{"compound": "In2AlPAs2", "space_group": "P3m1", "system": "at 3 GPa", "method": "r²SCAN", "volume [Å³ per atom]": 24.6}
{"compound": "K2BaMnV2O8", "space_group": "P-3m1", "observed": "volume 15.02 Å³/atom (293 K, diffraction)", "method": "r²SCAN", "volume [Å³ per atom]": 14.8}
{"compound": "Ta3Zr3VBi2", "space_group": "P-62m", "method": "HSE12", "volume [Å³ per atom]": 20.5}
{"compound": "monoclinic C14H24Pb2", "space_group": "C2/m", "method": "rVV10", "volume [Å³ per atom]": 10.9}
{"compound": "rhombohedral SnSr2I6", "space_group": "R-3m", "system": "at 2 GPa", "method": "LDA", "volume [Å³ per atom]": 37.1}
{"compound": "trigonal MgSc2GeO5", "space_group": "P3m1", "method": "r2SCAN+rVV10", "volume [Å³ per atom]": 12.0}
{"compound": "cubic AgRh7", "space_group": "Fm-3m", "method": "r²SCAN", "volume [Å³ per atom]": 14.1}
{"compound": "monoclinic AgAuEu", "space_group": "C2/m", "method": "GGA-PBEsol", "volume [Å³ per atom]": 22.6}
{"compound": "rhombohedral Nb3Ru4C6", "space_group": "R-3m", "method": "SOGGA11", "volume [Å³ per atom]": 11.4}
{"compound": "tetragonal Nb3Si2", "space_group": "P4/mbm", "system": "-3% biaxial strain in the (110) plane", "method": "PET-OMat-S (machine-learned potential)", "volume [Å³ per atom]": 15.5}
{"compound": "defect chalcopyrite CdAl2Se4", "space_group": "I-4", "system": "+1.6% biaxial strain in the (001) plane", "observed": "unstrained CdAl2Se4 (I-4): volume 25.20 Å³/atom (diffraction)", "method": "GGA-PBEsol", "volume [Å³ per atom]": 25.6}
{"compound": "orthorhombic CClN", "space_group": "Pmmn", "system": "at 1.5 GPa", "observed": "CClN (Pmmn) at ambient pressure: volume 21.63 Å³/atom (diffraction)", "method": "PBEsol+D3(BJ)", "volume [Å³ per atom]": 16.4}
{"compound": "PrMo2Si2C", "space_group": "P4/mmm", "system": "-0.75% biaxial strain in the (001) plane", "observed": "unstrained PrMo2Si2C (P4/mmm): volume 16.01 Å³/atom (295 K, diffraction)", "method": "MACE-MPA-0 (machine-learned potential)", "volume [Å³ per atom]": 16.3}
{"compound": "rhombohedral Cr2Ta5", "space_group": "R-3m", "system": "-1.5% biaxial strain in the (0001) plane", "method": "r²SCAN", "volume [Å³ per atom]": 15.9}
{"compound": "Ge4Si7C", "space_group": "P3m1", "method": "r2SCAN+SOC", "volume [Å³ per atom]": 19.3}
{"compound": "tetragonal Ni2PtCoSi4", "space_group": "I4mm", "method": "r²SCAN", "volume [Å³ per atom]": 12.0}
{"compound": "trigonal V2MgO6", "space_group": "P-31m", "observed": "V2MgO6 (C2/m): volume 11.28 Å³/atom (diffraction)", "method": "GGA-PBEsol", "volume [Å³ per atom]": 10.1}
{"compound": "cubic W5V3", "space_group": "Im-3m", "system": "+2.4% uniaxial strain along [111]", "method": "GGA-PBEsol", "volume [Å³ per atom]": 14.8}
{"compound": "monoclinic Hg2Cd3Se2Te3", "space_group": "Cm", "system": "+1.6% biaxial strain in the (001) plane", "method": "r²SCAN", "volume [Å³ per atom]": 33.4}
{"compound": "K2CoF6", "space_group": "Fm-3m", "method": "GGA-PBEsol", "remark": "doubtful", "volume [Å³ per atom]": 14.5}
{"compound": "orthorhombic PdTa4", "space_group": "Fmmm", "method": "EAM (force field)", "remark": "doubtful: it relaxed to a cell whose proportions differ from the given one's by over 8%", "volume [Å³ per atom]": 17.7}
{"compound": "ScFeGe", "space_group": "I4/mmm", "system": "spins ferromagnetic", "method": "r²SCAN", "remark": "doubtful: it relaxed to a cell whose proportions differ from the given one's by over 8%", "volume [Å³ per atom]": 16.5}
{"compound": "NaCaIrH6", "space_group": "P4/nmm", "method": "HSE06", "volume [Å³ per atom]": 10.6}
{"compound": "Al6BAs7", "space_group": "R3m", "system": "+1.5% biaxial strain in the (0001) plane", "method": "r²SCAN", "volume [Å³ per atom]": 22.1}